Computed values

* Mn2TiS4 (Cm), +1.6% biaxial strain in the (001) plane: PET-OMat-S (machine-learned potential) cell volume per atom 16.1 A^3/atom
* KRb5Ag2Br4 (C2/m), -2.25% [100] uniaxial strain: r²SCAN (remark: doubtful) reciprocal of the direction-averaged inverse hole effective mass 1.515 m_e
* Ni2Pd2Sn3 (Amm2), on the lattice of Ni2Cu2Sn3: r²SCAN incompressibility 140 GPa
* Ga4TeS3 (Pm), strained +1.12% in shear between [100] and [010]: rev-vdW-DF2 reciprocal of the direction-averaged inverse hole effective mass 0.341 m_e, energy difference ΔE with respect to the unstrained lattice 0.308 meV atom⁻¹, shear stress component 0.367 GPa
* Co4PdCu (P-6), -0.8% [11-20] uniaxial strain: EAM (force field) energy difference ΔE with respect to the unstrained lattice 0.332 meV atom⁻¹, uniaxial stress σ (positive in tension) -1.112 GPa
* MgZnBiSbN4 (Pc): HSE (remark: doubtful: the k-points may have missed a band edge, or a crossing of bands) calculated lowest direct band-gap energy E_dir 2.301 eV
* TaPtTe4 (P2/m): GGA-PBEsol electronic density of states near the Fermi level (within about 0.2 eV) 0.600 states/eV per atom
* BeHg2Se2Te (P3m1): r²SCAN (remark: without LO-TO splitting) highest Γ-point phonon frequency 510 cm^-1
* AuCuO (Cmcm): HSE calculated bandgap energy 1.24 eV
* ZnCd3Te4 (Pm-3m): r²SCAN cell volume per atom 27.1 A^3/atom
* NbW2S5Te (Cm), under biaxial strain of -1.5% in the (010) plane: GFN1-xTB (tight binding) cell volume per atom 16.9 A^3/atom
* Zr2WTi2C5 (R-3m): r²SCAN cell volume per atom 11.3 A^3/atom
* GaBN2 (P-4m2): MACE-MPA-0 (machine-learned potential) modulus of rigidity (Hill average) 141.3 GPa, Young's modulus (Voigt–Reuss–Hill average) 352.8 GPa, elastic tensor component C11 491.4 GPa, elastic tensor component C12 19.72 GPa, elastic tensor component C13 173.0 GPa, elastic tensor component C33 393.3 GPa
* HfZn3AlGa2 (C2/m), ordering with C2/m symmetry, 33% of pairs unlike: MS-B86bl (remark: doubtful: it includes the strain energy of another functional's geometry) E − E(C2/m order, 67% unlike pairs) 2.742 meV atom⁻¹
* AlSb (P63/mmc): WC electronic density of states near the Fermi level (within about 0.2 eV) 0.370 states/eV per atom, ⟨vF⟩ 8.211 10⁵ m/s
* SrHfTeO6 (P312), using the SrPtTeO6 cell parameters: N12 elastic tensor component C33 115.9 GPa, elastic tensor component C44 41.57 GPa, polycrystalline Poisson's ratio ν (Hill average) 0.323, vL (polycrystal) 5.194 km s⁻¹, transverse wave speed cT in a polycrystalline solid 2.657 km s⁻¹, Debye temperature from elastic constants 367.1 K
* VMo2C2 (R-3m): GGA-PBEsol lowest Γ-point phonon frequency excluding acoustic modes (imaginary reported as negative) 117.4 cm^-1
* CsRbK2Ca4P4 (I4mm): r²SCAN CBM effective mass 0.31 m_e
* Ni5Au (P4/mmm): GGA-PBEsol (remark: without LO-TO splitting) highest Γ-point phonon frequency 280 cm^-1
* Co (Fm-3m), -3% [001] uniaxial strain: r²SCAN electronic density of states near the Fermi level (within about 0.2 eV) 0.712 states/eV per atom, ⟨vF⟩ 5.235 10⁵ m/s, spin polarisation near the Fermi level -67.07 %, maximum spin magnetic moment on a single atom 1.979 μB; vs experiment: Co (cubic close-packed (fcc), nanocrystalline, Fm-3m): ordered moment = 1.8 μB (film, 21.6 nm, for Co, 300 K, SQUID magnetometry)
* C20H8Se2 (P21/c): r²SCAN+D3(BJ)-ATM cell volume per atom 11.0 A^3/atom
* HfV2N3 (P21/m): HSE calculated bandgap energy 0.00 eV
* Co2RuNi2Al5 (P4mm): WC net magnetization 0.03 μB per atom
* Sr6Ca6SnSi5 (P-6), -1.5% biaxial strain in the (0001) plane: HSE calculated bandgap energy 0.42 eV